Q: What does r2SCAN give for tetragonal Ac2Ti3O9 (No. 123) (remark: the crystal is unstable)?
A: The energy released on reacting with solid Si is 1.25 eV per Si atom.

Task: estimate the r2SCAN result for orthorhombic Na5BiUO8 (No. 47).
Answer: ΔHf -2.08 eV atom⁻¹

Task: estimate the r2SCAN result for tetragonal Mn8FeGe (No. 129).
Answer: density 6.82 g/cm^3, cohesive energy (E_coh) 3.47 eV atom⁻¹ and N(EF) 0.70 per eV per atom

Task: estimate the r2SCAN result for tetragonal ThPt2Ge2 (No. 129).
Answer: density 13.38 g/cm^3, cohesive energy (E_coh) 6.00 eV atom⁻¹ and N(EF) 0.34 per eV per atom

Q: What does HSEsol give for Cs2ZnBrCl3 (Pnma)?
A: The net magnetization is 0.00 μB/atom.

Q: What does r²SCANh give for La3SbO3 (C2/m)?
A: The V/N is 22.1 Å³/atom.
Measurements on it find a volume of 22.02 Å³/atom (293 K, diffraction).

Task: estimate the r²SCAN0 result for Cs2NaAcCl6 (Fm-3m).
Answer: V/N 34.8 Å³/atom

Task: estimate the r2SCAN result for orthorhombic Ca2CdAsP (No. 36).
Answer: density 4.02 g/cm^3, ΔE vs. competing phases -5 meV/atom and cohesive energy (E_coh) 3.41 eV atom⁻¹

Q: What does r²SCAN+rVV10 give for TlBi2O4Br (P4/nbm)?
A: The net magnetization is 0.00 μB/atom.

Task: estimate the a learned potential, quasi-harmonic to first order, on a structure that the potential relaxed and DFT didn't result for rhombohedral Cs2La3SbTe4 (No. 166).
Answer: thermal expansion coefficient along the c axis at room temperature from a machine-learned potential 16.8 ppm/K

Task: estimate the r²SCAN0 result for trigonal sodium lutetium tetrafluoride (NaLuF4) (No. 143).
Answer: net magnetization 0.00 μB/atom

Task: estimate the HSE06 result for Cu2GeTe3 (Cc).
Answer: calculated smallest direct band-gap energy Eg,dir 0.43 eV, density 5.95 g/cm^3 and ΔE vs. competing phases -8 meV/atom
When Cu2GeTe3 (diamond type) is measured, the density is 6.14 g/cm³.